1. Li2TaNbO6 (space group R-3), +4.5% uniaxial strain along [0001], other dimensions held: DFT (PBE) mean distance to the nearest neighbour 2.023 Å, shortest distance from Ta to its first shell of neighbours 2.022 Å, longest distance from Ta to its first shell of neighbours 2.022 Å
2. HfZrTi2Si8 (space group Amm2), +2% biaxial strain in the (001) plane, other dimensions held: PET-OMat-S (machine-learned potential) energy relative to the unstrained cell 12.38 meV/atom, mean in-plane stress, positive in tension 6.131 GPa
3. V2Te3 (space group R-3), -2% biaxial strain in the (0001) plane: PET-OMat-S (machine-learned potential) volume 24.6 Å³/atom
4. HfTiSi2 (space group P21/m), +2% biaxial strain in the (100) plane: DFT (PBE) volume 16.7 Å³/atom
5. Pd7Ge2Si2 (space group P3m1), on the lattice of Ni7Ge2Si2: DFT (PBE) density of states within about 0.4 eV of the Fermi level 0.327 states/eV per atom
6. In3AlP2As2 (space group Cm), -1% biaxial strain in the (001) plane: vdW-DF-C09 mean electron effective mass 0.06 m_e
7. Li2CrO3 (space group C2/m): AM05 (remark: not the ground state) net magnetic moment 0.00 μB/atom
8. GdTaO4 (space group P2/c): DFT (PBEsol) lattice constant a 5.155 Å, lattice constant b 5.476 Å, lattice constant c 5.336 Å, density 8.934 g/cm³, mean distance to the nearest neighbour 1.986 Å, β of the conventional cell 96.99 °; vs observed: a = 5.17 Å (on the paper's own axes)
9. CdMgSSe (space group P3m1), +1.5% biaxial strain in the (11-20) plane, other dimensions held: DFT-LDA mean electron effective mass 0.14 m_e
10. M'-YTaO4 (space group P2/c), -0.75% biaxial strain in the (001) plane: MACE-MPA-0 (machine-learned potential) volume 12.6 Å³/atom; vs observed: unstrained YTaO4 (P2/c): volume = 12.21 Å³/atom (diffraction)
11. wurtzite CdSe (space group P6_3mc): hybrid DFT (HSE06) calculated smallest direct gap 1.644 eV; vs observed: band gap = 1.74 eV (300 K)
12. NaLuS2 (space group R-3m), +2.4% shear strain between [1-100] and [11-20]: HSE06@PBE calculated band gap 3.35 eV
13. BaPbHfZrO6 (space group Pmmm), +2% uniaxial strain along [010]: DFT (PBEsol) volume 14.4 Å³/atom
14. ordered Ge0.3Si0.7 (space group Cm), -1.6% uniaxial strain along [010]: DFT (PBE) (remark: doubtful: the gap is so narrow that the bands may be inverted) hole mass (harmonic mean over directions) 0.177 m_e
15. ordered WSe0.5Te1.5 (space group P3m1), +2.4% uniaxial strain along [11-20]: PBE0 calculated band gap 1.73 eV
16. MnFeNi (space group Cm): PET-OMat-S (machine-learned potential) volume 10.7 Å³/atom
17. rock-salt CrN (space group Fm-3m): DFT (r2SCAN) (remark: not the ground state; doubtful) volume 9.2 Å³/atom; vs observed: volume = 8.92 Å³/atom (diffraction)
18. FeTaS4 (space group Cmmm): DFT (PBE) lattice constant a 7.854 Å, lattice constant b 8.152 Å, lattice constant c 3.410 Å, density 5.553 g/cm³, mean distance to the nearest neighbour 2.308 Å
19. SnO (space group Fm-3m): DFT-LDA (remark: doubtful: it includes the strain energy of another functional's geometry) formation energy -1.04 eV/atom; vs observed: SnO (P4/nmm): formation enthalpy = -68.4 kcal/mol (single crystal, 298 K)
20. HfTi2TaO8 (space group Imm2), on the lattice of HfTi2VO8: DFT (PBEsol) density of states within about 0.4 eV of the Fermi level 0.427 states/eV per atom, spin polarisation near the Fermi level 33.36 %, largest spin moment on one atom 0.322 μB
21. ordered Ge0.75Sn0.25 (space group P3m1): DFT (PBE) density 5.198 g/cm³, mean distance to the nearest neighbour 2.565 Å, lattice constant a 4.205 Å, lattice constant c 14.04 Å, mean distance from the Sn site to its 4 nearest neighbours 2.736 Å
22. BaSrNBr (space group R3m): PET-MAD-S 1.6 (machine-learned potential) volume 26.9 Å³/atom
23. AlCl3 (space group C2/m), +0.75% biaxial strain in the (001) plane: hybrid DFT (HSE06) calculated band gap 6.59 eV
24. PbAl2TiO6 (space group R32): DFT (r2SCAN) volume 10.3 Å³/atom
25. willemite-II Si3N4, at 3 GPa: DFT-LDA mean electronic relative permittivity 4.683; vs observed: Si3N4 (amorphous) at ambient pressure: electronic permittivity = 4.2
26. ordered Sn2.25Si0.75O4 (space group C222): MACE-MPA-0 (machine-learned potential) lowest optical phonon at the zone centre (negative if imaginary) 47.05 cm⁻¹
27. V2Se5 (space group P2/m), at 3 GPa: DFT (PBEsol) calculated band gap 0.00 eV
28. Fe2PtPd (space group Pmmm): r2SCAN+rVV10 (remark: doubtful: it includes the strain energy of another functional's geometry) formation energy -0.23 eV/atom
29. Co2NiSi6 (space group C2/c): GFN1-xTB (tight binding) volume 14.0 Å³/atom
30. rock-salt InN, -1.5% biaxial strain in the (001) plane: RPBE lowest optical phonon at the zone centre (negative if imaginary) 170.0 cm⁻¹
31. CsKH6SnO6 (space group R3): DFT (r2SCAN) (remark: doubtful) lattice constant c 12.59 Å
32. CuCrS2 (space group R3m), +3% biaxial strain in the (0001) plane, other dimensions held: LAK calculated band gap 0.56 eV; vs observed: CuCrS2 (R3m): band gap = 0.83 eV (nanostructure, UV-vis-NIR absorption)